Simulation summary

| compound | symmetry | case | experiment | functional | result |
|---|---|---|---|---|---|
| NaBa2O6I | Fm-3m | - | a = 8.334 Å (time-of-flight neutron powder diffraction) | DFT-HSE06 | a-axis lattice constant 8.348 Å; crystallographic density D<sub>x</sub> 5.944 g/cm3; average nearest-neighbor distance ⟨d<sub>NN</sub>⟩ 2.132 Å; average nearest-neighbor distance around Ba (CN = 12) 2.959 Å |
| Sn<sub>2</sub>Pb<sub>3</sub>MgTe<sub>6</sub> | C2/m | - | - | DFT-r2SCAN | a-axis lattice constant 19.71 Å; lattice parameter b 4.517 Å; lattice parameter c 9.064 Å; crystallographic density D<sub>x</sub> 6.987 g/cm3; average nearest-neighbor distance ⟨d<sub>NN</sub>⟩ 3.125 Å; ∠(a, c) of the conventional cell 103.7 degrees |
| VTl<sub>3</sub>Se<sub>4</sub> | I-43m | - | - | DFT-r2SCAN | a-axis lattice constant 7.825 Å; crystallographic density D<sub>x</sub> 6.793 g/cm3; average nearest-neighbor distance ⟨d<sub>NN</sub>⟩ 2.624 Å; d<sub>min</sub>(V–first shell) 2.282 Å; d<sub>max</sub> from V to its first coordination shell 2.282 Å |
| Y6WO12 | R-3 | -2.4% uniaxial strain along [0001] | unstrained Y6WO12 (Fm-3m): density 6000 kg/m³; unstrained Y6WO12 (R-3): a = 9.751, c = 9.332 Å (diffraction) | DFT-HSE06 | a-axis lattice constant 9.808 Å; lattice parameter c 9.086 Å; crystallographic density D<sub>x</sub> 5.983 g/cm3; average nearest-neighbor distance ⟨d<sub>NN</sub>⟩ 2.087 Å; d<sub>min</sub>(W–first shell) 1.923 Å; d<sub>max</sub> from W to its first coordination shell 1.923 Å |